Computed values

| formula | symmetry | system | measured | functional | remark | ionization energy [eV] |
|---|---|---|---|---|---|---|
| BiSbTe3 | R3m, rhombohedral | 2D form, 1-layer-thick film | - | PBE+D3 | - | 5.2 |
| ScGeBiTe4 | R3m, rhombohedral | 2D form, 1-layer-thick film | - | HSEsol | doubtful | 6.1 |
| SnSiO4 (010) surface | Cmmm, orthorhombic | d_slab = 9.7 Å | - | LAK | - | 7.3 |
| AgO4I (110) surface | I-42m, tetragonal | d_slab = 14.7 Å | - | PBEsol | - | 6.7 |
| orthorhombic AgInS2 (010) surface | - | d_slab = 12.3 Å | - | SCAN | - | 6.0 |
| Rb2SnO2 (100) surface | P2_12_12_1, orthorhombic | d_slab = 5.9 Å | - | HSE06+D3(BJ) | - | 3.3 |
| MoWSe3Te | - | 2D form | - | PBEsol | doubtful | 4.9 |
| Li3LaCSe (11-20) surface | P3m1, trigonal | d_slab = 6.1 Å | - | AM05 | - | 2.9 |
| LuNiP (110) surface | F-43m, cubic | d_slab = 8.2 Å | - | HSE06 | doubtful: the step to a band edge, which was taken from another method's bands, may not hold here | 3.1 |
| zinc-blende SiC (110) surface | - | slab thickness 9.3 Å, H-passivated | - | r2SCAN | - | 5.3 |
| In6Te3Se2S | Cm, monoclinic | 2D form, 1-layer-thick film | - | r2SCAN | doubtful | 5.5 |
| Cd2SSe (11-20) surface | P3m1, trigonal | d_slab = 6.4 Å | - | PBE+D3(BJ) | - | 5.9 |
| BaSrHf2O6 | I-42m | (100) surface, 8.7 Å film | - | PBE | - | 5.8 |
| InAlS3 (10-10) surface | P6_3/mmc, hexagonal | d_slab = 13.5 Å | - | HSE06@PBE | - | 6.2 |
| WZ AlAs (11-20) surface | - | d_slab = 16.2 Å | AlAs (F-43m): ionisation energy = 6 eV | RPBE | - | 5.1 |
| HfZr2TiS8 | Amm2 | sheet, 2 layers | - | HSE06 | doubtful | 6.9 |
| ZnSe | P4/nmm, tetragonal | 2D form, N = 4 layers | ZnSe (F-43m): ionisation energy = 6.7 eV (sum of band gap and electron affinity) | HSE06@PBE | - | 6.3 |
| Ge3Si3P4As2 | Cm, monoclinic | 2D form, N = 2 layers | - | LDA | doubtful | 5.1 |
| SnPtSe4 | P2_1/m, monoclinic | 2D form, 1-layer-thick film | - | HSE06@PBE | - | 6.0 |
| Ca3S2Se | P-6m2 | (11-20) surface, 10.0 Å film | - | LDA | - | 4.6 |
| pyrite-type CdS2 (001) surface | Pa-3, cubic | d_slab = 12.6 Å | - | PBE+rVV10L | - | 5.0 |
| AgAsO2 (001) surface | C2, monoclinic | d_slab = 12.6 Å | - | HSE06@PBE | - | 6.1 |
| Bi3SbSe3Te3 | Cm, monoclinic | 2D form, 1-layer-thick film | - | PBE+D3(BJ) | doubtful | 5.4 |
| Ge2SSe | Pmc21 | sheet, 1 layer | Ge2SSe (alloy, Pnma): ionisation energy = 5.6 eV (XPS) | LDA | - | 4.9 |
| BaTeS2 (100) surface | P-42_1m, tetragonal | d_slab = 14.4 Å | - | PW91 | - | 5.3 |
| SrCu2O3 (100) surface | Cmmm, orthorhombic | d_slab = 3.9 Å | - | WC | - | 4.5 |
| In5As3Sb2 (100) surface | I-4m2, tetragonal | d_slab = 8.9 Å | - | PBEsol | - | 4.6 |
| wurtzite AlP | P63mc | (11-20) surface, 15.5 Å film | - | HSE06 | - | 6.2 |
| NiSnBr6 | R3, rhombohedral | 2D form, 1-layer-thick film | - | rev-vdW-DF2 | - | 6.5 |
| LiGaO2 (100) surface | Pna2_1, orthorhombic | d_slab = 8.1 Å | - | LDA | - | 6.1 |
| BeCl2 | P-3m1, trigonal | 2D form, 1-layer-thick film | - | rSCAN | - | 8.0 |
| Ga4AlP5 | Imm2 | (100) surface, 7.8 Å film | - | PBEsol | - | 5.5 |